Calculated properties

- BaMn2As2O (P4/mmm, No. 123): DFT-LDA magnetic moment 0.0 μB/atom
- Sc3CoNiPt (I4/mmm, No. 139): HISS magnetic moment 0.2 μB/atom
- Sc5Co4Ni (P4/mmm, No. 123), uniaxial strain ∥ [100]: +2.4%: PBEsol+SOC magnetic moment 0.1 μB/atom
- cubic perovskite strontium ferrate(IV), uniaxial strain ∥ [001]: +4.5%: WC magnetic moment 0.7 μB/atom [experiment: unstrained SrFeO3 (Pm-3m): saturation moment per atom = 0.7 μB (in a saturating field, 4 K, pulsed-field magnetization along [111])]
- VRh2Ni (P4/mmm), on the lattice of TiRh2Ni: r²SCAN (remark: doubtful) magnetic moment 0.2 μB/atom
- L12 CrPd3 (Pm-3m), +2.25% shear strain between [110] and [001]: mBEEF (remark: not the ground state) magnetic moment 0.8 μB/atom
- FeNi3S4 (P-43m): BEEF-vdW magnetic moment 0.1 μB/atom
- FeMn2CoAl2 (I4/mmm, No. 139): PBEsol+SOC magnetic moment 1.4 μB/atom
- ordered MnIn0.5Al0.5 (P4/mmm, No. 123): AM05 magnetic moment 1.2 μB/atom
- MgVO3 (Cmcm, No. 63), under biaxial strain of -0.8% in the (100) plane: PBEsol+U magnetic moment 0.2 μB/atom
- HfTi2Cu3 (P-3m1, No. 164): HSE magnetic moment 0.5 μB/atom
- CuMnAs (P4/nmm, No. 129), under biaxial strain of -1% in the (001) plane: PBEsol+SOC (remark: not the ground state) magnetic moment 0.9 μB/atom